Simulation summary

crystal & space group & case & functional & remark & result & observed \\
\hline
Mo$_{2}$NbCN$_{2}$ & P-6m2 & - & PET-OMAD-S (machine-learned potential) & - & enthalpy of formation -0.7 eV/atom & - \\
ordered Hf$_{0.25}$Zr$_{0.5}$Ti$_{0.25}$O$_{2}$ & P2 & P = 3 GPa & GGA-PBEsol & - & distance from oxygen to the furthest atom in its first coordination sphere 2.146 Å; volume change -1.566 % & - \\
TaSiGe$_{2}$ & R3m & - & GGA-PBE & - & D(E) averaged from about 0.2 eV below to about 0.2 eV above E$_{F}$ 0.653 states/eV per atom; mean carrier speed at the Fermi energy 2.875 10⁵ m/s & - \\
In$_{2}$Ni$_{5}$As & Pbam & - & GGA-PBE & - & enthalpy of formation -0.1 eV/atom & - \\
hexagonal close-packed Li & - & -1% [11-20] uniaxial strain & GGA-PBE & - & min. optical phonon freq. at Γ (imag. as negative) 99.53 cm^-1 & - \\
CaCl2-type CaBr$_{2}$ & Pnnm & under uniaxial strain of +1% in the [010] direction, other dimensions fixed & GLLB-SC & - & reciprocal of the direction-averaged inverse hole effective mass 1.001 m_0 & - \\
PbSiGe$_{2}$ & R3m & using the SnSiGe$_{2}$ cell parameters & GGA-PBE & - & D(E) averaged from about 0.2 eV below to about 0.2 eV above E$_{F}$ 0.141 states/eV per atom & - \\
W2Se3Te & P3m1 & +2.4% uniaxial strain along [1-100] & GW (G0W0 from PBE) & doubtful & theoretical bandgap energy 1.0 eV & - \\
ZrBi$_{2}$PbO$_{6}$ & R32 & - & GGA-PBE & - & CBM effective mass 2.82 m_0 & - \\
MoCdLa$_{2}$O$_{6}$ & R-3 & - & GGA-PBEsol & - & enthalpy of formation -2.5 eV/atom & - \\
HfSn$_{2}$GeAs$_{4}$ & Cm & - & PET-OMAD-S (machine-learned potential) & - & enthalpy of formation 0.0 eV/atom & - \\
high quartz (SiO$_{2}$) & - & -2% (0001) biaxial strain & Tersoff (force field) & - & energy difference ΔE with respect to the unstrained lattice 3.674 meV atom⁻¹; mean biaxial stress (tension positive) -2.049 GPa & - \\
TaNbN2 & Pmm2 & - & GGA-PBEsol & - & D(E) averaged from about 0.2 eV below to about 0.2 eV above E$_{F}$ 0.066 states/eV per atom; G$_{VRH}$ 243.1 GPa; E$_{Hill}$ 592.6 GPa; Poisson's ratio (Voigt–Reuss–Hill average) 0.219; polycrystalline P-wave velocity 7.576 km/s; transverse acoustic velocity v$_{T}$ in polycrystalline form 4.546 km/s & - \\
Sb$_{2}$OTe$_{2}$ & - & ultrathin sheet, both in-plane lattice constants changed by -0.75% & HSE06@PBE & - & VBM depth below vacuum 5.0 eV & - \\
ordered Ba$_{0.5}$Sr$_{0.5}$ZrO$_{3}$ & Fm-3m & - & PW91 & doubtful: it includes the strain energy of another functional's geometry & enthalpy of formation -3.5 eV/atom & - \\
NiO & R-3m & -2.4% (11-20) biaxial strain & GGA-PBEsol & - & V/N 9 Å^3/atom & unstrained NiO (Fm-3m): volume = 9.11 Å³/atom (diffraction) \\
Cr$_{2}$AgK$_{3}$O$_{8}$ & P-3m1 & using the K$_{3}$NaCr$_{2}$O$_{8}$ cell parameters & GGA-PBE & doubtful & reciprocal of the direction-averaged inverse hole effective mass 5.319 m_0 & - \\
CdCl2 & Pnnm & on the lattice of CaCl2 & GGA-PBEsol & - & theoretical bandgap energy 2.0 eV & unstrained CdCl2 (R-3m): band gap = 6.4 eV (single crystal, near-normal-incidence reflectance) \\
Zn$_{2}$MgS$_{2}$Se & P3m1 & - & SevenNet-l3i5 (machine-learned potential) & - & V/N 22 Å^3/atom & - \\
Ge$_{2}$C & P-3m1 & - & GGA-PBE & - & D(E) averaged from about 0.2 eV below to about 0.2 eV above E$_{F}$ 0.256 states/eV per atom & - \\
Al$_{8}$NiLa$_{2}$ & P4/mmm & - & revPBE & - & D(E) averaged from about 0.4 eV below to about 0.4 eV above E$_{F}$ 0.397 states/eV per atom & - \\
AlNi$_{6}$Pt & P4/mmm & - & PET-OMat-S (machine-learned potential) & - & c$_{44}$ 117.8 GPa; Poisson's ratio (Voigt–Reuss–Hill average) 0.313; polycrystalline P-wave velocity 5.471 km/s; transverse acoustic velocity v$_{T}$ in polycrystalline form 2.853 km/s; elastic-constant Debye temperature T$_{D}$ 418.9 K & - \\
ordered InAl$_{0.5}$Ga$_{0.5}$O$_{3}$ & R3 & -1% (0001) biaxial strain & GGA-PBE & - & CBM effective mass 0.22 m_0 & - \\
Ni$_{2}$CaSi$_{2}$ & I4/mmm & P = 6 GPa & DFT-LDA & - & cell length a 3.841 Å; unit-cell edge length c 9.376 Å; density 5.130 g/cc; mean NN distance 2.381 Å; average distance from the Ni site to its 8 nearest neighbors 2.475 Å & Ni2CaSi2 (I4/mmm) at ambient pressure: a = 3.987, c = 9.672 Å (diffraction) \\
ordered In$_{0.25}$Ga$_{0.75}$S & P3m1 & - & HSE06@PBE & - & theoretical bandgap energy 2.1 eV & - \\
NbTa$_{2}$N$_{3}$ & P-6 & - & r²SCAN & doubtful & D(E) averaged from about 0.2 eV below to about 0.2 eV above E$_{F}$ 0.094 states/eV per atom & - \\
KF & Fm-3m & - & GGA-PBE & - & theoretical bandgap energy 6.3 eV & band gap = 10.8 eV \\
NbTiN$_{2}$ & P4/mmm & under uniaxial strain of +1.6% in the [001] direction, other dimensions fixed & AM05 & doubtful: the k-mesh, or the interpolation on it, may be too coarse & D(E) averaged from about 0.2 eV below to about 0.2 eV above E$_{F}$ 0.473 states/eV per atom; mean carrier speed at the Fermi energy 7.516 10⁵ m/s & - \\
glaserite-type V$_{2}$ScK$_{3}$O$_{8}$ & - & - & PBE+U & - & cell length a 5.850 Å; unit-cell edge length c 7.587 Å & a = 5.764, c = 7.475 Å (single crystal, 293 K, single-crystal X-ray diffraction) \\
In3GaAs4 & P-43m & on the lattice of In3GaSb4 & DFT-LDA & doubtful; without LO-TO splitting & top zone-centre optical mode 156 cm^-1 & - \\
Mn2InGaO5 & P63/mmc & - & PBE+U & - & enthalpy of formation -2.1 eV/atom & - \\
weberite-type CrNiNa$_{2}$F$_{7}$ & - & - & PBE+U & - & enthalpy of formation -2.9 eV/atom & - \\